Task: estimate the r²SCAN+D3(BJ) result for the point defect K$_\text{Sc}$ (site 1 of 2) in ScY$_{3}$O$_{6}$ (space group R-3) (1/4 substitution).
Answer: calculated width of the largest electronic gap close to E$_{F}$ 4.732 eV and calculated energy of the lowest unoccupied state relative to the highest occupied state 0.000 eV

Q: What does r2SCAN give for the point defect H$_\text{O}$ (site 3 of 3) in SnSr$_{2}$O$_{4}$ (space group P4$_{2}$/ncm) (1/16 substitution)?
A: The calculated width of the largest electronic gap close to E$_{F}$ is 2.972 eV and the calculated energy of the lowest unoccupied state relative to the highest occupied state is 0.000 eV.
Experimentally, undoped SnSr2O4 (Cmce) has an optical gap of 4.6 eV (roughly, at an unstated temperature, by optical absorption).

Task: estimate the HSE06 result for the point defect Sb$_\text{Se}$ (next to 3 Mg and 3 Pb) in Pb$_{3}$MgSe$_{2}$Te$_{2}$ (space group R3m) (1/8 substitution).
Answer: calculated width of the largest electronic gap close to E$_{F}$ 0.746 eV and calculated energy of the lowest unoccupied state relative to the highest occupied state 0.000 eV

Task: estimate the AM05 result for InNbO4 (space group P2/c).
Answer: calculated width of the largest electronic gap close to E$_{F}$ 3.223 eV and calculated energy of the lowest unoccupied state relative to the highest occupied state 3.223 eV